According to M08-HX, spinel zinc gallate (ε_biax = +1.5% in the (001) plane, all other strains zero) has a theoretical band gap E_g of 7.71 eV.
Experimentally, MnAlGe (P4/nmm) has a volume of 15.15 Å³/atom (diffraction). According to vdW-DF2, manganese aluminum germanide (No. 107) has a cell volume per atom of 14.2 Å³ per atom.
At the rev-vdW-DF2 level, ZrHfSnTe6 (P3m1) (remark: without LO-TO splitting) shows an ω_max(Γ) of 209 1/cm.
At the GGA-PBEsol level, TiRh4Zn2Ge (titanium rhodium zinc germanide) (No. 123) (-2% (001) biaxial strain) shows a cell volume per atom of 13.3 Å³ per atom.